{"formula": "HfO4W", "sg": "P2_1, #4", "case": "(100) face, 9.8 Å film", "xc": "HSE03", "calculated electronic band gap [eV]": 0.68}
{"formula": "Cd4Mg2SSe5", "sg": "P3m1, #156", "xc": "HSE06 hybrid DFT", "calculated electronic band gap [eV]": 1.89}
{"formula": "GeSb2Te4", "sg": "R3m", "case": "sheet, 1 layer", "xc": "DFT-LDA", "calculated electronic band gap [eV]": 0.37}
{"formula": "BaCaO6Ti2", "sg": "P4/mmm, #123", "xc": "DFT (PBE)", "calculated electronic band gap [eV]": 1.85}
{"formula": "BiSbSeS2", "case": "sheet", "xc": "HSE06 hybrid DFT", "calculated electronic band gap [eV]": 1.17}
{"formula": "Al2PAs", "sg": "R3m", "case": "(11-20) surface, 7.9 Å film", "xc": "HSEsol", "calculated electronic band gap [eV]": 1.92}
{"formula": "AsSiTa", "sg": "P4/nmm, #129", "xc": "DFT (PBEsol)", "calculated electronic band gap [eV]": 0.00}
{"formula": "Pb2SSe", "sg": "P4/mmm, #123", "xc": "r2SCAN meta-GGA", "calculated electronic band gap [eV]": 0.43, "measured": "PbS0.5Se0.5 (alloy, Fm-3m): band gap = 0.33 eV (300 K)"}